compound; space group; system; method; remark; result; experiment
PdNiSi2; No. 26; -; GGA-PBEsol; -; formation energy per atom -0.59 eV atom⁻¹; -
MgV2O6; No. 12; neutral missing O atom (3-fold site), simulation box of 27 atoms; GGA-PBE; -; maximum host-atom displacement Δr_max 0.276 Å; -
ordered Hf0.5Zr0.5Se2; No. 11; -; r²SCAN; -; volume 23.4 Å3/atom; -
(111)-oriented body-centered cubic W surface; -; 7.3 Å thick layer; GGA-PBEsol; -; E_surf 4.06 J m-2; W (Im-3m): mean surface energy = 2.9 J/m²
CuO; No. 131; N at the O position, sublattice concentration 1/16; SevenNet-l3i5 (machine-learned potential); -; substitution energy E_sub 2.83 eV; -
(110)-oriented face-centered cubic Cs surface; -; 16.1 Å thick layer; PBE+D3(BJ); -; calculated band gap 0.00 eV; bulk Cs (phase not stated): band gap = 0 eV (metallic, no gap)
Nb2SSe3; P3m1; neutral Nb vacancy (next to 3 S and 3 Se), 24-atom cell; PBE+D3(BJ); doubtful; density of states N(E) averaged over approximately E_F ± 0.4 eV 0.614 states/eV per atom; -
ordered Si0.5Ge2.5N4; No. 6; neutral missing N atom (site 7 of 8), simulation box of 28 atoms; rSCAN; doubtful: the moment doesn't fit the electron count, so bands are partly filled on this k-mesh; "calculated largest energy gap near the Fermi level 0.884 eV; calculated energy gap between occupied and unoccupied states 0.000 eV"; -
PdSe2; Pa-3; Bi substituting for Se, 1 in 16; rSCAN; -; density of states N(E) averaged over approximately E_F ± 0.4 eV 0.521 states/eV per atom; -
Sb2Se3; No. 62; ultrathin sheet, 2-layer; LDA; -; m_h* (harmonic average over directions) 0.729 m_0; -
(010)-oriented Ga surface; No. 64; 15.5 Å thick layer; GGA-PBE; -; E_surf 0.82 J m-2; Ga (Cmce): mean surface energy = 0.77 J/m² (293 K)
MgZnHfSnO6; No. 146; -; GGA-PBEsol; -; "elastic tensor component C33 258.5 GPa; elastic tensor component C44 83.48 GPa; highest Γ-point phonon frequency of the simulation cell 723.3 cm-1; energy of mixing ΔE_mix (reference states: Zn2HfSnO6 and Mg2HfSnO6, both in space group R3) 0.806 meV/atom; Poisson's ratio (Voigt–Reuss–Hill average) 0.293; polycrystalline P-wave velocity 6.379 km s⁻¹"; -
MgGeN2; P3m1; (11-20) surface, 9.7 Å film; PBE+D3; -; calculated direct band gap 0.704 eV; MgGeN2 (Pna21): band gap = 4.28 eV (film, optical transmittance)
HfNbS4; -; neutral missing Hf atom in a sheet, supercell of 36 atoms at an in-plane biaxial strain of +1%; GGA-PBEsol; -; E_vac − E_F 5.65 eV; -
AgAuCu3Al5; Cm; -; GGA-PBE; -; "average distance d_avg from Au to the 11 nearest atoms 2.746 Å; average distance d_avg from Ag to the 11 nearest atoms 2.743 Å"; -
B2 CoFe; -; Pd at the Co position, doped with 12.5% palladium; GGA-PBE; -; "net spin magnetisation per cell 35.15 μB; largest local magnetic moment (spin contribution) 2.808 μB"; -